Formula  Symmetry  Case  Theory  Remark  Result  experiment
Sn2Zr2Sc  P4/mbm  -  DFT (r2SCAN)  -  electrons per atom (filled shells, Sc 3d) 1.8; band centre from the Fermi level (filled shells, Sc 3d) -1.22 eV; electrons per atom (filled shells, Zr 4d) 3.2; band centre from the Fermi level (filled shells, Zr 4d) -1.63 eV; electrons per atom (filled shells, Sn 5s) 1.3; band centre from the Fermi level (filled shells, Sn 5s) -7.91 eV  -
CuAg4In  P4/mmm  -  DFT (r2SCAN)  -  unscreened plasma energy of free electrons 8.30 eV; least unscreened plasma energy over polarisations 7.82 eV; lowest plasmon 8.34 eV; plasmonic quality −ε1/ε2 at 633 nm 1.2; sunlight absorbed by an opaque piece 18 %; daylight through a 10 nm film 30 %  -
Ni14MnSb  P4/mmm  -  DFT (r2SCAN)  -  site moments (Mn) 3.64 μB  -
C2H6Se2  Fdd2  -  r2SCAN+rVV10 shifted to the HSE06 gap  -  refractive index at 589 nm (along a) 1.82; refractive index at 589 nm (along b) 2.32; refractive index at 589 nm (along c) 1.82  -
CoSiB2O6  R-3  -  hybrid DFT (HSE06)  -  sizes of the largest moments within atomic spheres (Co) 2.67 μB  -
RaPo  Fm-3m  -  r2SCAN+rVV10  -  electron density of states mass 0.95 m_e; effective density of conduction states at 300 K 2.3e+19 per cm³; distance to the next conduction band 1.41 eV; hole mass 0.69 m_e; hole density of states mass 1.7 m_e; effective density of valence states at 300 K 5.7e+19 per cm³  -
AlCoNb  Amm2  -  DFT (r2SCAN)  -  states at the Fermi level per eV per atom of its element (Nb 4d) 0.91; states at the Fermi level per eV per atom of its element (Co 3d) 1.08; states at the Fermi level per eV per atom of its element (Al 3p) 0.19  -
VTaTe3  C2/m  -  r2SCAN+rVV10  -  quadrupole coupling size (V) 4.11 MHz; highest NQR line (V) 0.859 MHz  -
C13H13NO  P-1  -  r2SCAN+rVV10 shifted to the HSE06 gap  -  refractive index at 589 nm (nearly perpendicular to the ac plane) 1.70; refractive index at 589 nm (at 10° from a) 1.82; refractive index at 589 nm (nearly perpendicular to the ab plane) 2.00  -
Sc2RhSi2  P4/mbm  -  DFT (r2SCAN)  -  energy of formation -1.04 eV/atom  -
C15H12BrClN2O3  Cc  -  r2SCAN+rVV10  -  nearest neighbours (H–O) 1.01 Å; nearest neighbours (H–N) 1.02 Å; nearest neighbours (C–H) 1.08 Å; nearest neighbours (C–O) 1.23 Å; nearest neighbours (C–N) 1.29 Å; nearest neighbours (C–C) 1.38 Å  -
Ga2Sr3As4  C2/m  -  r2SCAN+rVV10  elastically unstable  elastic constant (C44) 1.2 GPa; elastic constant (C55) 14.3 GPa; elastic constant (C66) 31.7 GPa; elastic constant (C15) 9.2 GPa; elastic constant (C25) 14.5 GPa; elastic constant (C35) 13.0 GPa  -
CuZrF6  C2/m  -  hybrid DFT (HSE06)  -  calculated least direct gap 4.79 eV  -
Ba3SrFe2O9  P-3m1  -  r2SCAN+U shifted to the HSE06 gap  -  refractive index at 589 nm (across c) 4.24; refractive index at 589 nm (along c) 4.27  -
cubic double perovskite WCaSr2O6  -  -  hybrid DFT (HSE06)  -  calculated least direct gap 4.34 eV; calculated band gap with spin-orbit coupling 4.26 eV; calculated least direct gap with spin-orbit coupling 4.32 eV  WCaSr2O6 (P21/c): band gap 3.6 eV (powder, diffuse reflectance)
Fr2OHCl  P2_1/m  -  r2SCAN + spin-orbit coupling  -  r2SCAN gap with the coupling 3.58 eV  -
C24H16Cl2Cu2N2O2  P-1  -  hybrid DFT (HSE06)  -  calculated band gap 1.97 eV  -
Au2IrRuLa6  P2_1/c  99Ru Mössbauer parameters  DFT (r2SCAN)  -  isomer shift against Ru metal (Ru) 0.48 mm/s; quadrupole coupling (Ru) 0.25 mm/s; field gradient Vzz (Ru) 3.19 ×10²¹ V/m²; field gradient's asymmetry (Ru) 0.59  -
AgFeLa3  C2/m  -  DFT (r2SCAN)  -  resistivity times mean free path along worst axis 35.0 ×10⁻¹⁶ Ω m²; spin polarisation of current 17 %  -
Cu2DyGdO2S2  P4mm  -  r2SCAN shifted to the HSE06 gap  4f levels left out  calculated onset above band gap 0.05 eV; onset of direct absorption at 10 per μm 3.44 eV; direct absorption at 589 nm 0.00 per μm; efficiency of an ideal solar cell 0.5 μm thick by direct absorption 7.1 %  -
TiZr3Mg  C2/m  -  DFT (r2SCAN)  -  elastic constant (C44) 35.5 GPa; elastic constant (C55) 45.0 GPa; elastic constant (C66) 36.2 GPa; elastic constant (C15) -1.7 GPa; elastic constant (C25) -4.6 GPa; elastic constant (C35) 1.7 GPa  -
LaScB12  P4/mmm  -  DFT (r2SCAN)  -  resistivity times mean free path along worst axis 23.9 ×10⁻¹⁶ Ω m²  -
MgPd12Ag3  P4/mmm  -  DFT (r2SCAN)  -  mean Bader charge (Mg) 1.62 e; mean Bader charge (Pd) -0.18 e; mean Bader charge (Ag) 0.16 e  -
ZrBeSr2S5  Cmc2_1  -  DFT (r2SCAN)  -  mean electron mass 0.60 m_e  -